Calculated properties

## Ta5VC6 (space group P-3m1)
PBEsol results
computed bandgap energy: 0.00 eV

## yttrium scandium indium nitride YSc2InN4 (space group #139)
PBEsol results
remark: doubtful: two programs disagree under PBEsol
lowest q = 0 optical phonon frequency ν_opt (minus sign if imaginary): 116.3 cm^-1

## iron gold silicide FeAuSi2 (space group #31)
PET-OMat-S (machine-learned potential) results
compression modulus: 144 GPa

## strontium aluminum titanium oxide SrAl2TiO6 (space group #121)
LAK results
CBM effective mass: 1.44 mₑ

## SnTiS2Se2 (space group P3m1)
PBE+D3(BJ) results
volumetric mass density: 5.076 g cm⁻³
mean NN distance: 2.575 Å
length of lattice vector a: 3.538 Å
unit-cell edge length c: 11.73 Å
Ti-site bond length averaged over the 6 nearest neighbours: 2.536 Å

## lanthanum yttrium indium oxide LaYIn2O6 (space group #123), P = 1.5 GPa
PBEsol results
cell volume per atom: 13.6 Å3/atom

## manganese platinum nitride Mn3PtN (space group #166), biaxially strained by +3% in the (10-10) plane
PET-OMat-S (machine-learned potential) results
energy difference ΔE with respect to the unstrained lattice: 21.20 meV atom⁻¹
mean in-plane stress (negative in compression): 8.588 GPa

## lithium copper oxide LiCu3O2 (space group #166)
PBE+D3(BJ) results
remark: doubtful: it includes the strain energy of another functional's geometry
E_f: -0.66 eV atom⁻¹

## molybdenum rhenium sulfide MoReS4 (space group #187), with the lattice vectors of MoReSe4
LDA results
density of states within about 0.2 eV of the Fermi energy: 0.521 states/eV per atom

## hafnium(IV) chloride (HfCl4) (space group #13), [010], [001] shear strain component = +2.25%
LDA results
energy difference ΔE with respect to the unstrained lattice: 0.527 meV atom⁻¹
τ: 0.304 GPa

## lithium niobite (LiNbO2) (space group #194)
GW (G0W0 from PBEsol) results
computed bandgap energy: 2.43 eV

## manganous bromide (MnBr2) (space group #12), biaxially strained by +0.8% in the (001) plane
r2SCAN+rVV10 results
remark: doubtful
CBM effective mass: 1.72 mₑ

## tritantalum pentanitride (Ta3N5) (space group #44), biaxially strained by +1.5% in the (001) plane
PET-OMAD-S+D3(BJ) (machine-learned potential) results
cell volume per atom: 11.3 Å3/atom
observed: unstrained Ta3N5 (Cmcm): volume 12.73 Å³/atom (diffraction)

## ordered Hf0.375Zr0.625N (space group #187), +1.5% strain applied along the [0001] axis
r2SCAN results
cell volume per atom: 12.0 Å3/atom

## WMoO6 (space group Pmma), Pmma order with 33% unlike pairs
PBE results
computed bandgap energy: 0.00 eV

## MoP2 (space group C2/m), -2% uniaxial strain along [010]
LDA results
density of states within about 0.2 eV of the Fermi energy: 0.204 states/eV per atom
energy difference ΔE with respect to the unstrained lattice: 5.784 meV atom⁻¹
uniaxial stress (+ tensile, − compressive): -6.600 GPa

## hexagonal pentatantalum trisilicide (space group #193)
PBE results
length of lattice vector a: 7.525 Å
unit-cell edge length c: 5.275 Å
volumetric mass density: 12.70 g cm⁻³
mean NN distance: 2.611 Å
observed: a = 7.469 Å, density 13.06 g/cm³ (hexagonal, theoretical density)

## ZnCdSn2O6 (space group Cm), -0.75% uniaxial strain along [001]
PBE results
cell volume per atom: 14.1 Å3/atom

## TiSSe (space group P21/m)
r2SCAN results
density of states within about 0.2 eV of the Fermi energy: 0.179 states/eV per atom

## ordered AlAs0.5Sb0.5 (space group #115)
r2SCAN results
CBM effective mass: 0.19 mₑ

## ZrIrSi (space group Pnma)
r2SCAN results
remark: doubtful: it includes the strain energy of another functional's geometry
E_f: -1.21 eV atom⁻¹

## silver indium oxide (AgInO2) (space group #63), with the lattice vectors of AgFeO2
r2SCAN results
computed bandgap energy: 0.88 eV
observed: unstrained AgInO2 (R-3m): optical gap 1.9 eV (optical onset)

## silver copper oxide AgCuO2 (space group #12), biaxially strained by -1% in the (001) plane
PBE results
cell volume per atom: 12.9 Å3/atom
observed: unstrained AgCuO2 (R-3m): volume 12.39 Å³/atom (diffraction)

## hcp rhenium (space group #194), -0.8% strain applied along the [1-100] axis
PBE results
length of lattice vector a: 2.758 Å
unit-cell edge length c: 4.487 Å
volumetric mass density: 20.80 g cm⁻³
mean NN distance: 2.752 Å
min. Re–1NN distance: 2.752 Å
longest center-to-vertex distance in the Re coordination polyhedron: 2.781 Å
observed: unstrained Re (P63/mmc): density 21.02 g/cm³ (given as specific gravity); unstrained Re (hcp (A3), P63/mmc): a = 2.76, c = 4.45 Å (298 K)